Computed values

MnCo2Ni (Pmma, No. 51) (+2% axial strain in the [010] direction) was studied in TPSS, where its net magnetization equals 1.72 μB per atom. Within PBEsol, ordered Hf0.75Zr0.25O2 (Cmmm, No. 65) (under an applied pressure of 10 GPa) is found to have a theoretical band gap E_g of 3.54 eV. Within AM05, CaBAs (C2/m, No. 12) is found to have an electronic density of states near the Fermi level (within about 0.2 eV) of 0.744 states/eV per atom. Within SevenNet-0 (machine-learned potential), Be3ZnO3S (Pm, No. 6) is found to have a lowest q = 0 optical phonon frequency ν_opt (minus sign if imaginary) of 100.3 cm⁻¹. Within PBEsol, ZrVN2 (P4/mmm, No. 123) is found to have a polycrystalline longitudinal sound velocity of 8.245 km/s, a transverse sound velocity v_t of the polycrystalline aggregate of 4.788 km/s and a θ_D from elastic constants of 725.4 K. Ti4Mo4C5 (Cm, No. 8) ((010)-plane biaxial strain: +1%) was studied in PET-OMAD-S (machine-learned potential), where its atomic volume equals 11.9 Å^3/atom. ordered InP0.25As0.75 (Cmm2, No. 35) ((100)-plane biaxial strain: +2.4%) was studied in PET-OMAD-S+D3(BJ) (machine-learned potential), where its strain energy per atom equals 10.45 meV per atom and its avg. in-plane stress (+ = tension) equals 2.585 GPa. Within PET-OMat-S (machine-learned potential), HfV2C2Si (P3m1, No. 156) ((0001)-plane biaxial strain: -3.6%) is found to have a strain energy per atom of 29.43 meV per atom and an avg. in-plane stress (+ = tension) of -11.30 GPa. Within PET-MAD-S 1.6 (machine-learned potential), HfSi5N8 (I-4, No. 82) (+1.6% axial strain in the [001] direction) is found to have an atomic volume of 10.5 Å^3/atom. ordered Ga0.625Al0.375P0.5As0.5 (P1, No. 1) (keeping the In5Al3P4As4 lattice) was studied in PBEsol, where its mean nearest-neighbour distance equals 2.494 angstrom and its ⟨d⟩ from the Ga site to its 4 NNs equals 2.521 angstrom. ordered LiMnP0.5As0.5 (P4mm, No. 99) was studied in PBE, where its atomic volume equals 15.6 Å^3/atom. Within r²SCAN, La2AuZn (P4/mmm, No. 123) ((001)-plane biaxial strain: +0.8%) is found to have a theoretical band gap E_g of 0.00 eV. Within SCAN, sodium tetrafluoroantimonate(III) (R-3m, No. 166) is found to have a theoretical band gap E_g of 4.05 eV. Within LDA, ScInO3 (Cc, No. 9) is found to have a conduction-band effective mass of 0.40 m0. Within PBE, KScPBr (R3m, No. 160) is found to have a theoretical direct gap E_g,dir of 2.160 eV. ordered In0.25Ga0.25Al0.5N (Cm, No. 8) ((001)-plane biaxial strain: -2%) was studied in r²SCAN, where its theoretical band gap E_g equals 2.25 eV. Rb2AgBiCl6 (Fm-3m) was studied in r²SCAN, where its orientationally averaged effective hole mass (harmonic average) equals 0.420 m0. Hf2TiC3 (P-3m1) (-0.75% biaxial strain in the (0001) plane) was studied in PET-OMAD-S (machine-learned potential), where its strain energy per atom equals 2.014 meV per atom and its avg. in-plane stress (+ = tension) equals -3.765 GPa. Within PBEsol, ordered Mg0.2Zn0.8O (Imm2, No. 44) is found to have an atomic volume of 11.8 Å^3/atom. Within PBE, a 2D slab of Mo3S5Te (in-plane strain: +0.5%, biaxial) is found to have a conduction-band effective mass of 0.48 m0. When TaP (I41md) is measured, a = 3.32, c = 11.34 Å (body-centred tetragonal, non-centrosymmetric, single crystal, 300 K, x-ray diffraction) and the density is 10.9 g/cm³ (NbAs type). Within PBEsol, TaP (I41md) is found to have a lattice parameter a of 3.312 angstrom, a lattice constant c of 11.28 angstrom, a ρ of 11.38 g cm⁻³ and a mean nearest-neighbour distance of 2.511 angstrom. BaSr2MgGe2O8 (P-3m1) was studied in PBE, where its lowest q = 0 optical phonon frequency ν_opt (minus sign if imaginary) equals -100.6 cm⁻¹. YCo6Ni6B6 (R-3m, No. 166) was studied in PBE, where its lattice parameter a equals 9.419 angstrom and its lattice constant c equals 7.356 angstrom. Within PET-OMat-S (machine-learned potential), TiW4 (Fmmm, No. 69) (under biaxial strain of +1.6% in the (001) plane, other dimensions fixed) is found to have a strain energy per atom of 14.18 meV per atom and an avg. in-plane stress (+ = tension) of 8.445 GPa. Within PET-OMat-S (machine-learned potential), CdHg2Te3 (Imm2, No. 44) ((010)-plane biaxial strain: -3%) is found to have a strain energy per atom of 12.24 meV per atom and an avg. in-plane stress (+ = tension) of -1.802 GPa. Within PBE+U, LaNi2VO7 (Pmmn, No. 59) is found to have a lattice parameter a of 5.334 angstrom, a b-axis lattice constant of 10.69 angstrom and a lattice constant c of 5.157 angstrom. Cd3HgO4 (C2/m) was studied in PBE, where its lattice parameter a equals 11.74 angstrom, its b-axis lattice constant equals 3.477 angstrom, its lattice constant c equals 5.874 angstrom, its ρ equals 8.656 g cm⁻³, its mean nearest-neighbour distance equals 2.177 angstrom and its conventional unit-cell parameter β equals 105.7 °. Co5Pd3 (P-6m2) (+1% uniaxial strain along [0001], other dimensions held) was studied in PBE, where its net magnetization equals 1.19 μB per atom. Ga2AlP3 (P3m1, No. 156) (+1.2% [11-20]/[1-100] shear strain) was studied in PBE, where its orientationally averaged effective hole mass (harmonic average) equals 0.267 m0, its strain energy per atom equals 0.504 meV per atom and its shearing stress equals 0.649 GPa. beta′-NbRu was studied in PBEsol, where its electronic density of states near the Fermi level (within about 0.2 eV) equals 1.160 states/eV per atom, its average Fermi velocity equals 4.564 10⁵ m/s, its G_H equals 57.80 GPa, its VRH-averaged elastic modulus E equals 161.2 GPa, its single-crystal elastic constant C11 equals 331.1 GPa and its single-crystal elastic constant C12 equals 223.3 GPa. Ti4WC5 (R-3m, No. 166) (-1% axial strain in the [0001] direction) was studied in rev-vdW-DF2, where its electronic density of states near the Fermi level (within about 0.2 eV) equals 0.256 states/eV per atom. Within LDA, ordered Mg0.5Zn0.5Se (Pmn2_1, No. 31) is found to have a conduction-band effective mass of 0.13 m0.